First-principles data

Ba2InGaBi2 [Pm] by r2SCAN -> density 6.747 g/cm^3, average nearest-neighbor distance ⟨dNN⟩ 3.101 Å, average distance from Ga to its 6 nearest neighbors 3.148 Å, average distance from In to its 6 nearest neighbors 3.258 Å
Zr2Ag2InSn3 [Fmmm] by r2SCAN+rVV10 -> electronic DOS in a window of about ±0.4 eV centered on the Fermi energy 0.424 states/eV per atom, ΔE_mix vs. P4/mmm ZrAgIn2 and P4/mmm ZrAgSn2 -7.179 meV per atom
SmTl [Pm-3m], (110) surface, 11.0 Å film by PBEsol (remark: doubtful: the cells may differ in a second way, such as a distortion that only some of them made, so their differences needn't come from the stated change) -> work function 3.07 eV
CuBC4N4 [P-43m], Ga substituting for N, 1 in 16 by r2SCAN+D3(BJ)-ATM -> ΔE_sub 4.23 eV
Fe5GaV4 [No. 123] by PET-OMat-S (machine-learned potential) -> incompressibility 182 GPa
CdHgS3Zn [No. 156], neutral fluorine interstitial (F_i), supercell size: 24 atoms, reference: pure elements by r2SCAN -> ΔEf -1.38 eV
Ag4Al3 [Cm], (010) surface, 5.9 Å film by HISS -> work function 4.11 eV
SeTa2 [No. 129], yttrium-on-tantalum substitution (Y_Ta) (14-fold site), on 1 of 16 sublattice sites by rVV10 -> electronic DOS in a window of about ±0.4 eV centered on the Fermi energy 0.595 states/eV per atom
elemental manganese [No. 63], (0 1 0) facet, d_slab = 13.7 Å by optB88-vdW -> work function 5.07 eV; vs measured: Mn (I-43m): work function 3.95 eV (approximate, photoelectric threshold)
In2S5 [No. 12] by PET-MAD-S 1.6+D3(BJ) (machine-learned potential) -> mean atomic volume 23.4 Å³/atom
As2SiSr [No. 122], (1 1 0) facet, d_slab = 7.5 Å by r2SCAN -> electron affinity (EA) 2.76 eV
In2MgSc3 [No. 123], (1 1 0) facet, d_slab = 7.5 Å by r2SCAN+rVV10 -> work function 4.08 eV
Cs2La2SSe3 [No. 156] by PBEsol -> Voigt–Reuss–Hill shear modulus 19.04 GPa, E_Hill 48.46 GPa, elastic stiffness c11 61.68 GPa, elastic stiffness c12 24.02 GPa
iron monoboride [No. 63] by HSE06 -> electronic DOS in a window of about ±0.4 eV centered on the Fermi energy 0.238 states/eV per atom, electron spin polarization in an energy window around EF -22.71 %, maximum atom-resolved spin moment 3.002 μ_B; vs measured: FeB (Pnma): ordered moment 1.1 μB (for Fe, 4 K, magnetisation)
Fe4Mn3 [No. 107] by PBEsol (remark: doubtful) -> net spin moment 0.31 μ_B/atom
AlGaMn4, film, in (100) orientation,, ~8 Å slab cut parallel to {110} of the tetragonal parent structure, with Cd occupying the outermost Al sites by PBEsol (remark: doubtful) -> average nearest-neighbor distance ⟨dNN⟩ 2.342 Å, vertical distance between the top and bottom atoms 7.131 Å, nearest-neighbor distance between a substituted site and the rest of the film 2.780 Å